Calculated properties

| formula | symmetry | theory | calculated E$_{g}$ [eV] | lab value |
|---|---|---|---|---|
| Mg$_{3}$Zn$_{8}$SiTe$_{12}$ | No. 1 | HSEsol | 1.4 | - |
| CsYTe$_{4}$ | No. 125 | HSE06 | 0.7 | - |
| delafossite copper aluminum oxide | No. 166 | DD-RSH-CAM with spin-orbit coupling | 4.3 | - |
| Cu$_{2}$S (copper(I) sulfide) | No. 4 | HSE06 | 1.2 | Cu2S (chalcocite, P21/c): band gap 1.2 eV (direct) |
| Cu2WO4 | C2/c | HSE06 | 2.3 | Cu2WO4 (P1): band gap 1.97 eV (powder, diffuse reflectance) |
| NaHf$_{4}$GaPb$_{2}$N$_{2}$ | No. 194 | r²SCAN | 0.0 | - |
| BePdCl6 | P1 | r²SCAN | 1.3 | - |
| GdYSc$_{3}$GaO$_{6}$(O$_{2}$)$_{3}$ | No. 1 | HSE06 | 5.1 | - |
| BeP$_{2}$ (beryllium diphosphide) | No. 15 | HSE06 | 1.5 | - |
| Fe$_{8}$Co$_{16}$Sn$_{7}$P | No. 225 | r²SCAN | 0.0 | - |
| TlYSe$_{2}$ | No. 166 | HSE06+D3 | 1.6 | - |
| tetragonal Na3SbS4 | P-421c | HSE06 | 3.1 | - |